DFT results

According to PET-OMAD-S (machine-learned potential), SrMgAg₂Si₂ in P3̄m1 has a B_0 of 64 GPa.
According to PBEsol0, Sr₄SnSe₅ in R3̄m has a B_0 of 49 GPa.
At the PBEsol level, Y3CuZn2 in P-3m1 shows a B_0 of 70 GPa.
According to PBEsol, CaGeTe₂ in Pm has a B_0 of 36 GPa.
According to PBEsol, ScYAuAg in F4̄3m has a B_0 of 94 GPa.
At the PET-OMat-S (machine-learned potential) level, Ga₃Al₂AsP₄ in Imm2 shows a B_0 of 75 GPa.
At the SevenNet-l3i5 (machine-learned potential) level, ScZrRh2 in Fm-3m shows a B_0 of 155 GPa.
At the PBEsol level, BeCd₂SeTe₂ in P3m1 shows a B_0 of 46 GPa.
At the PET-MAD-S 1.6 (machine-learned potential) level, Ra₂MgF₆ in I4/mmm shows a B_0 of 58 GPa.
At the PBEsol level, Rh₅Zn in Cmmm shows a B_0 of 255 GPa.
At the PBEsol level, CaAl₃Au₄ in P4/mmm shows a B_0 of 103 GPa.
At the PBEsol level, Nb₂Ta₃V in R3̄m shows a B_0 of 195 GPa.
According to PBEsol, AgHg₂BSe₄ in I4̄ has a B_0 of 63 GPa.
According to PBEsol, InAl₃P₄ in I4/mmm has a B_0 of 101 GPa.
According to PET-OMat-S (machine-learned potential), Ti₅Cu₃ in P4̄m2 has a B_0 of 119 GPa.
According to MACE-MPA-0+D3(BJ) (machine-learned potential), CsRbK₂Au₂Bi₂ in Pm has a B_0 of 18 GPa.
According to PET-OMat-S (machine-learned potential), Ti₆Mn₄CoPd in I4/mmm has a B_0 of 169 GPa.
At the MACE-MPA-0 (machine-learned potential) level, Sr₂Pb₄Te₅S in C2/m shows a B_0 of 37 GPa.
According to r2SCAN, BeGePAs in I2₁2₁2₁ has a B_0 of 84 GPa.
According to PBEsol, Fe2Pd3Au in P4/mmm has a B_0 of 190 GPa.
At the PBEsol level, CuMgAs in P6₃mc shows a B_0 of 62 GPa.
According to PBEsol, BeSe in P4₂/mnm has a B_0 of 73 GPa. In the lab, BeSe (zinc blende (B3), F-43m) shows a bulk modulus of 92.2 GPa (powder, 300 K).
At the PBEsol level, Li₂LaBiTe₄ in P2/m shows a B_0 of 33 GPa.
At the Stillinger-Weber (force field) level, Cd3Zn3Se5Te in P3m1 shows a B_0 of 60 GPa.